At the r2SCAN level, tetragonal strontium hafnate (I4/mcm, No. 140) (-0.75% equibiaxial strain in (110)) shows a volume of 14 Å³ per atom.

According to PET-OMAD-S (machine-learned potential), SnY2S (R-3m, No. 166) has a volume of 24 Å³ per atom.

At the GFN1-xTB (tight binding) level, AgPd7 (Fm-3m, No. 225) shows a volume of 16 Å³ per atom.

According to r2SCAN+D3(BJ), beta-gallium selenide (+2% equibiaxial strain in (10-10)) has a volume of 25 Å³ per atom. Experiment gives unstrained GaSe (P63/mmc) a volume of 24.13 Å³/atom (diffraction).